Simulation summary

TM predicts that Sc2PSe (P4/mmm, No. 123) has an enthalpy of formation of -1.7 eV/atom.
HSE06+D3(BJ) predicts that InAl3Se4 (P63mc, No. 186) (pressure: 1.5 GPa) has a minimum optical phonon frequency ω_min at the Γ point (imaginary modes negative) of 17.74 cm^-1.
Experiment gives BiInSe3 (alloy, R-3m) a band gap of 0.85 eV (film, optical). r2SCANh predicts that BiInSe3 (R3m, No. 160) has a calculated bandgap of 1.4 eV.
r2SCAN gives Mo2VC2 (R-3m, No. 166) a phonon-induced electrical resistivity parallel to the basal plane at room temperature of 24.49 micro-ohm cm, a 300 K lattice-scattering resistivity along c of 50.34 micro-ohm cm, an e-ph coupling constant of 0.694 and a conduction-electron mean free path at room temperature of 3.360 nm.
HSE06 predicts that Y2Mn4SnSi3 (Amm2) has a DOS near EF (about ±0.2 eV) of 0.252 states/eV per atom, a spin polarization around the Fermi energy of -28.02 % and a maximum atom-resolved spin moment of 4.105 Bohr magnetons.
In experiments on unstrained BeS (F-43m), the band gap is 5.5 eV. GW (G₀W₀@r2SCAN) predicts that zinc-blende BeS (F-43m) (-1.5% biaxial strain in the (111) plane) has a calculated bandgap of 4.6 eV.
r2SCAN gives HfTi2Ru3Fe3Ge3 (Imm2, No. 44) a volume of 13 Å^3/atom.
MACE-MPA-0 (machine-learned potential) predicts that Sn5Ge4Si (I-4) has a bulk modulus of 56 GPa.